DFT results

- Cu₃Ag (space group Cmmm): r²SCAN (remark: without LO-TO splitting) top optical phonon 246 cm-1
- orthorhombic Sb₂Se₃: HSE06+D3 (remark: without LO-TO splitting) top optical phonon 241 cm-1; vs experimental value: highest zone-centre phonon = 213 cm⁻¹ (at 300 K, by Raman spectroscopy, on a single crystal)
- Hg₄CdSeTe₄ (space group R3m), at the lattice parameters of Hg₄ZnSeTe₄: GGA-PBEsol (remark: without LO-TO splitting) top optical phonon 169 cm-1
- Co₂C (space group Pnnm), (001) in-plane biaxial strain of -1.5%: PET-OMat-S (machine-learned potential) (remark: without LO-TO splitting) top optical phonon 694 cm-1
- W₄Ag (space group I4/m): PET-OMAD-S (machine-learned potential) (remark: without LO-TO splitting) top optical phonon 195 cm-1
- Ag₃Sn₄ (space group R3̄m): GGA-PBEsol (remark: without LO-TO splitting) top optical phonon 173 cm-1
- CaFe₂Si₂ (space group I4/mmm): HSE (remark: doubtful; without LO-TO splitting) top optical phonon 368 cm-1
- BeCuAgGeS₄ (space group I4̄), at the lattice parameters of BeCuAgGeSe₄: r²SCAN (remark: without LO-TO splitting) top optical phonon 423 cm-1
- InAl₂GaAs₂Sb₂ (space group Pm): r²SCAN (remark: without LO-TO splitting) top optical phonon 354 cm-1
- AuNiIn (space group F4̄3m), at the lattice parameters of AuAgIn: r²SCAN (remark: without LO-TO splitting) top optical phonon 121 cm-1
- beta-Sn (space group I4₁/amd), (100) in-plane biaxial strain of -0.8%: GGA-PBEsol (remark: without LO-TO splitting) top optical phonon 135 cm-1; vs experimental value: Sn (β-Sn, I41/amd): highest zone-centre phonon = 126.6 cm⁻¹ (Γ5 mode, zero-pressure value of fit to pressure data, Raman spectroscopy)
- LaPtSn (space group P6̄m2), (112̄0) in-plane biaxial strain of -1.2%: HSEsol (remark: without LO-TO splitting) top optical phonon 184 cm-1